First-principles data

At the r²SCAN level, SrPtZnAl (space group #160) shows an imaginary part of the interband dielectric function at 0.5 eV of 16, an imaginary part of the interband dielectric function at 0.75 eV of 45, an imaginary part of the interband dielectric function at 1 eV of 40, an imaginary part of the interband dielectric function at 1.25 eV of 22, an imaginary part of the interband dielectric function at 1.5 eV of 14 and an imaginary part of the interband dielectric function at 2 eV of 7.5.
According to r²SCAN, Ca2Mn2C3 (space group C2/m) has a Ca 3d projected DOS at the Fermi level (states/eV per Ca atom) of 0.17, a Mn 3d projected DOS at the Fermi level (states/eV per Mn atom) of 0.75 and a C 2p projected DOS at the Fermi level (states/eV per C atom) of 0.13.
According to r²SCAN, Zr2WO4(PO4)2 (space group #60) has an electron density-of-states effective mass of 6.3 mₑ, a Nc at 300 K of 4e+20 cm⁻³, an energy difference between the first and second conduction bands of 0.00 eV, a hole effective mass mh* of 12 mₑ, a hole DOS mass mdh of 9.7 mₑ and a valence band effective density of states Nv at 300 K of 7.6e+20 cm⁻³.
At the r²SCAN+U shifted to the HSE06 gap level, Cr(SeO3)2 (space group #14) shows a long-wavelength index of refraction of 2.14, a high-frequency dielectric constant of 4.56, an index of refraction n for 589 nm light of 2.65, a long-wavelength birefringence of 0.107, a double refraction for 589 nm light of 0.447 and a direct optical absorption onset E_onset at 1 μm⁻¹ of 2.02 eV.
According to r²SCAN, MnRu (space group #221) has an average Mn Bader charge of 0.70 e and an average Ru Bader charge of -0.70 e.
At the r²SCAN level, bcc Sn (space group #229) shows a cell volume per atom of 26.8 Å3/atom. Experiment gives Sn (I41/amd) a volume of 27.06 Å³/atom (298 K, diffraction).
According to r²SCAN, Ti5Mn2Ga (space group I4/mmm) has a Ti 3d electron count per atom (filled states) of 2.9, a normalized first moment of the occupied Ti 3d projected density of states about EF of -1.66 eV, a Mn 3d electron count per atom (filled states) of 6.0, a normalized first moment of the occupied Mn 3d projected density of states about EF of -1.59 eV, a Ga 4s electron count per atom (filled states) of 1.2 and a normalized first moment of the occupied Ga 4s projected density of states about EF of -6.87 eV.
According to r²SCAN, CaNi2SiP (space group #129) has a g(EF) of 0.53 per eV per atom.
At the r²SCAN level, Sc4Co (space group #141) shows a magnitude of the Co quadrupole coupling constant of 151 MHz and a max. NQR freq. (Co) of 32.3 MHz.
According to r²SCAN+U, NiPtO4 (space group #65) has a B/G ratio of 2.46, a compressional wave velocity of 5.77 km s⁻¹, a S-wave velocity VS of 2.96 km s⁻¹, an average sound velocity of 3.32 km s⁻¹, a Debye temperature of 452 K and a κ_min of 1.4 W m-1 K-1.
According to r²SCAN, pyrite IrO2 has a shear modulus of 159 GPa, an elastic modulus (E) of 409 GPa, a Poisson's ratio of 0.29, a density ρ of 12.8 g cm⁻³, an inverse volume compressibility of 322 GPa and a Ranganathan–Ostoja-Starzewski anisotropy index of 0.10. In experiments on IrO2 (tetragonal, P42/mnm), the density is 11.66 g/cm³.
At the r²SCAN+SOC level, LaWB4 (space group #55) shows a spin-orbit-induced spin splitting in the valence band of 0.00 meV, a valence-band linear Rashba/Dresselhaus spin-splitting coefficient of 0.00 eV Å, a spin-splitting energy ΔE (CB) of 0.00 meV and a spin-splitting coefficient αCB of 0.00 eV Å.
According to r²SCAN+rVV10, Tl2PbPuCl8 (space group #10) has a minimum Pu–Cl interatomic distance of 2.56 Å, a minimum Pb–Cl interatomic distance of 2.83 Å and a minimum Tl–Cl interatomic distance of 3.00 Å.
At the r²SCAN level, CeIrAlH2 (space group P63/mmc) shows an imaginary part of the interband dielectric function at 3 eV of 6.8 and an imaginary part of the interband dielectric function at 5 eV of 7.5.
According to r²SCAN+rVV10, LaYAs2 (space group P4/mmm) has an As 4p electron count per atom (filled states) of 4.0 and a normalized first moment of the occupied As 4p projected density of states about EF of -1.92 eV.
At the r²SCAN level, Mg2Pd8Al (space group #12) shows a ρλ product along the least favorable axis of 26.0 ×10⁻¹⁶ Ω m².